DFT results

1. Co₂HfSi₂ (I4/mmm): DFT (PBE) a-axis lattice constant 3.727 Å, lattice parameter c 9.607 Å, crystallographic density D_x 8.772 g/cm^3, average nearest-neighbor distance ⟨d_NN⟩ 2.366 Å
2. Ag₂CuSn (P3m1), at 5 GPa: r2SCAN meta-GGA a-axis lattice constant 3.021 Å, lattice parameter c 8.716 Å, crystallographic density D_x 9.593 g/cm^3, average nearest-neighbor distance ⟨d_NN⟩ 2.704 Å
3. MoW₄ (Fmmm), -1.5% isotropic strain within the (100) plane: DFT (PBE) a-axis lattice constant 3.220 Å, unit-cell edge length b 4.433 Å, lattice parameter c 22.16 Å, crystallographic density D_x 17.45 g/cm^3, average nearest-neighbor distance ⟨d_NN⟩ 2.736 Å, shortest W–neighbor distance in the first coordination shell 2.733 Å
4. N₂NbTa (Cm): r2SCAN meta-GGA a-axis lattice constant 16.89 Å, unit-cell edge length b 3.240 Å, lattice parameter c 5.681 Å, crystallographic density D_x 9.674 g/cm^3, average nearest-neighbor distance ⟨d_NN⟩ 2.053 Å, lattice angle β of the conventional cell 90.31 deg
5. HgPPt (P4/nmm), at 1.5 GPa: DFT (PBE) a-axis lattice constant 3.765 Å, lattice parameter c 7.695 Å, crystallographic density D_x 12.99 g/cm^3, average nearest-neighbor distance ⟨d_NN⟩ 2.430 Å, mean distance between the P site and its first-shell neighbors 2.315 Å
6. GeHf₄O₁₆Si₂Sn (P4̄m2), uniaxial strain ε = -1.6% along [001]: DFT (PBEsol) a-axis lattice constant 6.677 Å, lattice parameter c 6.140 Å, crystallographic density D_x 7.385 g/cm^3, average nearest-neighbor distance ⟨d_NN⟩ 1.791 Å, shortest O–neighbor distance in the first coordination shell 1.639 Å, maximum first-shell bond length around oxygen 2.350 Å
7. CdS (P3m1), -3% isotropic strain within the (0001) plane: r2SCAN meta-GGA a-axis lattice constant 4.037 Å, lattice parameter c 34.90 Å, crystallographic density D_x 4.871 g/cm^3, average nearest-neighbor distance ⟨d_NN⟩ 2.522 Å, shortest S–neighbor distance in the first coordination shell 2.521 Å, maximum first-shell bond length around sulfur 2.527 Å; vs experiment: unstrained CdS (wurtzite, P63mc): density = 4.84 g/cm³
8. InGa2Al2N5 (Cm): DFT (PBEsol) a-axis lattice constant 16.76 Å, unit-cell edge length b 3.204 Å, lattice parameter c 4.530 Å, crystallographic density D_x 5.364 g/cm^3, average nearest-neighbor distance ⟨d_NN⟩ 1.926 Å, lattice angle β of the conventional cell 105.7 deg
9. BaCaW2O8 (I-4), at 15 GPa: r2SCAN meta-GGA a-axis lattice constant 5.261 Å, lattice parameter c 11.14 Å, crystallographic density D_x 7.246 g/cm^3, average nearest-neighbor distance ⟨d_NN⟩ 1.888 Å, shortest Ba–neighbor distance in the first coordination shell 2.532 Å, maximum first-shell bond length around barium 2.548 Å
10. FeK₄O₃ (C2/m): PBE+U a-axis lattice constant 12.03 Å, unit-cell edge length b 5.060 Å, lattice parameter c 11.84 Å, lattice angle β of the conventional cell 93.20 deg
11. CdO₃Sn (R32), +1.5% isotropic strain within the (112̄0) plane: DFT (PBE) a-axis lattice constant 5.671 Å, lattice parameter c 14.80 Å, crystallographic density D_x 6.853 g/cm^3, average nearest-neighbor distance ⟨d_NN⟩ 2.132 Å, shortest Cd–neighbor distance in the first coordination shell 2.213 Å, maximum first-shell bond length around cadmium 2.228 Å; vs experiment: unstrained CdO3Sn (perovskite type, Pnma): density = 7.615 g/cm³ (X-ray cell volume)
12. Br₆CdCs₂Pb (Pmm2): DFT-LDA a-axis lattice constant 5.613 Å, unit-cell edge length b 11.01 Å, lattice parameter c 5.643 Å, crystallographic density D_x 5.070 g/cm^3, average nearest-neighbor distance ⟨d_NN⟩ 2.940 Å, shortest Pb–neighbor distance in the first coordination shell 2.816 Å
13. bcc Mo, at 10 GPa: DFT (PBEsol) a-axis lattice constant 3.096 Å, crystallographic density D_x 10.74 g/cm^3, average nearest-neighbor distance ⟨d_NN⟩ 2.681 Å, shortest Mo–neighbor distance in the first coordination shell 2.681 Å, maximum first-shell bond length around molybdenum 2.681 Å, change in cell volume -3.265 %; vs experiment: Mo (Im-3m) at ambient pressure: a = 3.146 Å (X-ray powder camera); Mo (bcc, Im-3m) at ambient pressure: density = 10.22 g/cm³ (293 K)
14. Mn₂Si₂Sm (I4/mmm), -2% isotropic strain within the (001) plane: DFT (PBEsol) a-axis lattice constant 3.800 Å, lattice parameter c 10.60 Å, crystallographic density D_x 6.865 g/cm^3, average nearest-neighbor distance ⟨d_NN⟩ 2.464 Å, shortest Mn–neighbor distance in the first coordination shell 2.334 Å, maximum first-shell bond length around manganese 2.334 Å; vs experiment: unstrained Mn2Si2Sm (tetragonal ThCr2Si2-type, I4/mmm): a = 3.973, c = 10.503 Å (300 K, powder XRD)
15. CaHfNi4Si4 (C2/m), -1% uniaxial strain along [100]: DFT (PBEsol) a-axis lattice constant 10.14 Å, unit-cell edge length b 3.847 Å, lattice parameter c 7.695 Å, crystallographic density D_x 6.744 g/cm^3, average nearest-neighbor distance ⟨d_NN⟩ 2.376 Å, shortest Ni–neighbor distance in the first coordination shell 2.221 Å
16. GeSi₉W₅ (Imm2), uniaxial strain ε = -2.4% along [010]: DFT (PBEsol) a-axis lattice constant 3.238 Å, unit-cell edge length b 15.71 Å, lattice parameter c 7.889 Å, crystallographic density D_x 10.30 g/cm^3, average nearest-neighbor distance ⟨d_NN⟩ 2.592 Å, shortest W–neighbor distance in the first coordination shell 2.577 Å
17. BiSbTe₃ (R3m): PBE+D3(BJ) a-axis lattice constant 4.331 Å, lattice parameter c 30.06 Å, crystallographic density D_x 7.280 g/cm^3, average nearest-neighbor distance ⟨d_NN⟩ 3.063 Å, shortest Bi–neighbor distance in the first coordination shell 3.064 Å, maximum first-shell bond length around bismuth 3.233 Å
18. HfNbO₄ (R3̄m), uniaxial strain ε = +3.6% along [0001]: r2SCAN meta-GGA a-axis lattice constant 3.480 Å, lattice parameter c 18.11 Å, crystallographic density D_x 8.795 g/cm^3, average nearest-neighbor distance ⟨d_NN⟩ 2.154 Å, shortest Hf–neighbor distance in the first coordination shell 2.157 Å, maximum first-shell bond length around hafnium 2.252 Å
19. B₆C₆LaY (R3m), -1% isotropic strain within the (0001) plane: DFT (PBEsol) a-axis lattice constant 6.072 Å, lattice parameter c 12.60 Å, crystallographic density D_x 4.518 g/cm^3, average nearest-neighbor distance ⟨d_NN⟩ 1.662 Å, shortest C–neighbor distance in the first coordination shell 1.516 Å, maximum first-shell bond length around carbon 1.605 Å
20. W3MoS8 (P-6m2): PBE+D3(BJ) a-axis lattice constant 3.152 Å, lattice parameter c 24.23 Å, crystallographic density D_x 7.199 g/cm^3, average nearest-neighbor distance ⟨d_NN⟩ 2.405 Å
21. K2ZrMoO6 (P4/mmm), at 6 GPa: r2SCAN meta-GGA a-axis lattice constant 3.998 Å, lattice parameter c 8.035 Å, crystallographic density D_x 4.672 g/cm^3, average nearest-neighbor distance ⟨d_NN⟩ 2.115 Å, shortest O–neighbor distance in the first coordination shell 1.840 Å, maximum first-shell bond length around oxygen 1.999 Å
22. N₃NbTi₂ (C2/m), -1% isotropic strain within the (001) plane: DFT (PBEsol) a-axis lattice constant 15.50 Å, unit-cell edge length b 2.980 Å, lattice parameter c 5.280 Å, crystallographic density D_x 6.645 g/cm^3, average nearest-neighbor distance ⟨d_NN⟩ 2.104 Å, shortest Ti–neighbor distance in the first coordination shell 2.081 Å
23. TaVNbCN2 (Amm2), -3% biaxial strain in the (010) plane: r2SCAN meta-GGA a-axis lattice constant 5.480 Å, unit-cell edge length b 9.228 Å, lattice parameter c 4.963 Å, crystallographic density D_x 9.656 g/cm^3, average nearest-neighbor distance ⟨d_NN⟩ 2.047 Å, shortest Ta–neighbor distance in the first coordination shell 2.112 Å
24. HfSSe (P3m1), -2.4% biaxial strain in the (0001) plane: PBE+D3(BJ) a-axis lattice constant 3.572 Å, lattice parameter c 5.964 Å, crystallographic density D_x 7.295 g/cm^3, average nearest-neighbor distance ⟨d_NN⟩ 2.566 Å, shortest S–neighbor distance in the first coordination shell 2.522 Å, maximum first-shell bond length around sulfur 2.522 Å